Ca2ZrSnO6 (space group P4/mmm); PBE (remark: doubtful); harmonic mean of the directional hole effective masses 1.450 m_e
ordered CuGa0.5Al0.5S2 (space group I-4), (001)-plane biaxial strain: +0.75%; PBE; strain component in the direction normal to (001) -0.886 %
ZrSSe, free-standing 2D crystal; LAK (remark: doubtful); E_vac − E_CBM 5.07 eV
Sc2Ge2S5, free-standing 2D crystal; r2SCAN; E_vac − E_CBM 4.99 eV
WMo2VSe8 (tungsten molybdenum vanadium selenide) (space group P-6m2), (0001)-plane biaxial strain: +1.5%; PBE+D3(BJ); cell volume per atom 20.1 Å³/atom
Sn-Al compound SnAl2 (space group P-3m1); PBE+D3(BJ); cell volume per atom 19.9 Å³/atom
antifluorite Li2Se (space group Fm-3m); PBE+D3(BJ); harmonic mean of the directional hole effective masses 0.560 m_e; modulus of rigidity (Hill average) 29.38 GPa; Hill-averaged Young's modulus 70.51 GPa; elastic stiffness coefficient c11 73.28 GPa; elastic stiffness coefficient c12 22.11 GPa
Si3Ge2Sn (space group P3m1), (10-10)-plane biaxial strain: +1.2%; LAK; calculated E_gap 0.00 eV
bixbyite alumina (space group Ia-3); PBE; mass density 3.753 g/cm³; mean NN distance 1.876 angstrom; lattice constant a 8.970 angstrom; Al-site bond length averaged over the 6 nearest neighbours 1.934 angstrom; vs experimental value: Al2O3 (phase not stated): density 3.9 g/cm³ (alumina)
IrAg3 (space group Pmm2); PET-OMat-S (machine-learned potential); enthalpy of formation 0.30 eV per atom
AuAg5Cl6 (space group R3); PET-OMat-S (machine-learned potential) (remark: without LO-TO splitting); ω_max(Γ) 242 1/cm
ordered Hf0.5Zr0.5O2 (space group P-4m2); PET-OMAD-S (machine-learned potential); wavenumber of the lowest-lying optical phonon at the Brillouin zone centre (negative if imaginary) 98.84 1/cm
ordered Cs0.5K0.5F (space group P4/mmm); revPBE; electron effective mass m* 0.49 m_e
ordered Ti0.5Zr0.5C (space group P4/mmm); r2SCAN; density of states within about 0.2 eV of the Fermi energy 0.131 states/eV per atom; modulus of rigidity (Hill average) 176.2 GPa; Hill-averaged Young's modulus 423.8 GPa; elastic stiffness coefficient c11 467.9 GPa; elastic stiffness coefficient c12 129.3 GPa; elastic stiffness coefficient c13 113.1 GPa
Sr2BiNbO6 (strontium bismuth niobium oxide) (space group P4/mmm); PBEsol; enthalpy of formation -2.30 eV per atom
dysprosium oxytelluride (space group I4/mmm), (001)-plane biaxial strain: -0.75%; PBE; lattice constant a 3.922 angstrom; lattice parameter c 12.76 angstrom; mass density 8.202 g/cm³; mean NN distance 2.494 angstrom; minimum first-shell coordination distance d_min of O 2.250 angstrom; longest O–X distance (X = first-shell neighbor) 2.250 angstrom; vs experimental value: unstrained Dy2O2Te (I4/mmm): a = 3.923, c = 12.403 Å (X-ray diffraction)